{"formula": "orthorhombic TlIn2GaTe4", "sg": "I222", "xc": "HSE06", "calculated min. direct gap [eV]": 0.70, "calculated band gap in the presence of spin-orbit coupling [eV]": 0.57, "density [g/cm³]": 6.48, "energy above the convex hull of competing phases [meV/atom]": 50}
{"formula": "rhombohedral Mg4Ag5In", "sg": "R-3m", "case": "(10-110) surface plane", "xc": "PET-MAD", "MLIP molecular adsorption energy of H2 (MLIP-relaxed structures) [eV]": -0.05}
{"formula": "tetragonal ZrMoO4", "sg": "I41/amd", "case": "(112) surface plane", "xc": "r²SCAN+U+rVV10", "specific surface energy [J/m^2]": 1.38}
{"formula": "Te2Se", "sg": "P63mc", "xc": "r²SCAN+D4", "energy barrier for interlayer sliding [meV/Å²]": 1.53, "interlayer slip barrier (harder-to-shear interface if there are two) [meV/Å²]": 1.53}
{"formula": "hexagonal Co2Si", "sg": "P-62m", "xc": "r2SCAN", "density [g/cm³]": 7.31, "energy above the convex hull of competing phases [meV/atom]": 67, "cohesive energy [eV per atom]": 4.96, "DOS at the Fermi level [per eV per atom]": 0.16, "experimental value": "Co2Si (α (orthorhombic), Pnma): density 7.42 g/cm³"}
{"formula": "CaMn(CO3)2", "sg": "R-3", "xc": "r²SCAN+U", "magnetic moment [μB per atom]": 0.00}
{"formula": "triclinic TlTeS", "sg": "P1", "xc": "HSE06", "calculated min. direct gap [eV]": 1.29}
{"formula": "monoclinic Fe2AsS3", "sg": "Pm", "xc": "r2SCAN", "magnetic moment [μB per atom]": 0.00}
{"formula": "orthorhombic Cs2CuNbSe4", "sg": "Fddd", "xc": "r²SCAN+rVV10", "atomic volume [Å^3/atom]": 32.9, "experimental value": "volume 33.39 Å³/atom (293 K, diffraction)"}
{"formula": "monoclinic P4O3S6", "sg": "P21/m", "xc": "r2SCAN", "electronic contribution to the dielectric constant from r2SCAN": 3.76}
{"formula": "hexagonal Zr2N2Se", "sg": "P63/mmc", "xc": "r2SCAN", "modulus of rigidity [GPa]": 76, "modulus of elasticity in tension [GPa]": 197}
{"formula": "trechmannite (AgAsS2)", "case": "gap: HSE06", "xc": "the Bethe-Salpeter equation (on r²SCAN's bands)", "lowest singlet exciton binding energy from the Bethe–Salpeter equation [eV]": 0.157, "energy spacing from the lowest singlet exciton (S1) to the first nondark one [meV]": 37, "E(S1) − E(T1) [meV]": 44.6}
{"formula": "monoclinic Mg2Ge3O8", "sg": "C2/m", "xc": "HSE06", "atomic volume [Å^3/atom]": 10.3}
{"formula": "orthorhombic ScPd2Sn2", "sg": "Pmmn", "xc": "RPBE", "remark": "−0.72 eV and −1.15 eV on other faces", "O adsorption energy (RPBE) [eV]": -1.58}
{"formula": "orthorhombic TiTa6Re5", "sg": "Cmmm", "xc": "r²SCAN+rVV10", "density [g/cm³]": 17.69, "energy above the convex hull of competing phases [meV/atom]": 27, "cohesive energy [eV per atom]": 8.35, "DOS at the Fermi level [per eV per atom]": 0.44}
{"formula": "Hf4N", "sg": "Pmna", "xc": "r2SCAN", "bulk modulus B [GPa]": 144}
{"formula": "SrIn2O4", "sg": "Pnma", "xc": "HSE06", "magnetic moment [μB per atom]": 0.00}
{"formula": "hexagonal Pu2In", "sg": "P63/mmc", "xc": "r2SCAN", "atomic volume [Å^3/atom]": 28.0}
{"formula": "monoclinic HfWO4", "sg": "P2/c", "xc": "r²SCAN+rVV10", "ΔEf [eV per atom]": -2.79}
{"formula": "cubic NaLi2Sb", "sg": "Fm-3m", "xc": "r²SCAN+rVV10", "modulus of rigidity [GPa]": 27, "modulus of elasticity in tension [GPa]": 63}
{"formula": "tetragonal LiPN2", "sg": "I-42d", "xc": "HSE06", "bulk modulus K at the HSE06 level [GPa]": 148, "shear modulus calculated with the HSE06 hybrid functional [GPa]": 109, "elastic modulus E at the HSE06 level [GPa]": 262}
{"formula": "orthorhombic BaPt2Al", "sg": "Pmmn", "case": "neutral vacant barium site (Va_Ba), barium chemical potential at its upper limit", "xc": "r2SCAN", "formation enthalpy [eV]": 3.82}
{"formula": "Zr3Co8Cu", "sg": "R3m", "xc": "r2SCAN", "maximum atomic magnetic moment μ_max [Bohr magnetons]": 1.59, "μ0M [T]": 0.68, "absolute spin polarisation at the Fermi level [%]": 40, "ferromagnetic stabilization energy relative to the lowest competing magnetic order [meV per magnetic atom]": 6.8}
{"formula": "orthorhombic Ba2Y2O5", "sg": "Pbam", "case": "(010) surface plane", "xc": "r2SCAN", "valence band maximum below the vacuum level [eV]": 4.21}